Within r2SCAN+SOC, Pt6Ge2Si (#174) is found to have a density of states within about 0.2 eV of the Fermi level of 0.202 states/eV per atom. BiTaTe4 (#187) was studied in PBE+D3(BJ), where its density equals 8.814 g/cm³, its mean distance to the nearest neighbour equals 2.970 Å, its lattice constant a equals 3.682 Å, its lattice constant c equals 14.44 Å and its mean distance from the Ta site to its 6 nearest neighbours equals 2.800 Å. Experiment gives SrZrO3 (Pnma) at ambient pressure a volume of 13.79 Å³/atom (diffraction). cubic SrZrO3 (Pm-3m) (at 7.5 GPa) was studied in DFT (PBE), where its volume equals 13.9 Å³ per atom. ordered Ga0.75Al0.25N (#6) (-2% (001) biaxial strain) was studied in DFT (PBEsol), where its energy relative to the unstrained cell equals 11.32 meV/atom and its mean in-plane stress, positive in tension equals -8.186 GPa. Within DFT (PBEsol), Ti2Pt2GeSi (P-4m2) (+1.5% biaxial strain in the (001) plane) is found to have an energy relative to the unstrained cell of 4.619 meV/atom and a mean in-plane stress, positive in tension of 3.024 GPa. SrSeS (#9) was studied in PBE+D3(BJ), where its mean electron mass equals 0.22 electron masses. Within DFT (PBE), cubic hafnium oxide is found to have a mean electron mass of 0.83 electron masses. Within DFT-LDA, In3GaN3As (Pm) (-2.4% uniaxial strain along [100]) is found to have a volume of 16.6 Å³ per atom.